How well do first-principles methods describe Ba16Nb5N19 (P-1)?

Volume. Calculations give 21.16 Å³/atom with r2SCAN. Experiment gives 20.94 Å³/atom (diffraction).